Calculated properties

Mn3CuZn4 (No. 65) / DFT (PBEsol) / length of lattice vector a 6.917 Å / b-axis length 7.702 Å / lattice parameter c 3.799 Å / mass density 8.037 g cm⁻³ / ⟨d_NN⟩ 2.563 Å / smallest first-neighbour distance of copper 2.546 Å
TaTiGeSi3 (No. 5) / DFT (PBE) / mass density 7.179 g cm⁻³ / ⟨d_NN⟩ 2.575 Å / length of lattice vector a 4.865 Å / b-axis length 8.422 Å / lattice parameter c 4.985 Å / conventional unit-cell parameter β 119.1 °
LuInGa2O6 (No. 164), -3% biaxial strain in the (0001) plane / PBE+D3 / theoretical energy gap 1.74 eV
cubic BZO, at 8 GPa, started as Pm-3m / GW (G0W0 from PBE) / theoretical direct gap E_g,dir 4.936 eV [lab value: BaZrO3 (cubic perovskite, Pm-3m) at ambient pressure: smallest direct gap = 4.86 eV (UV-visible transmittance)]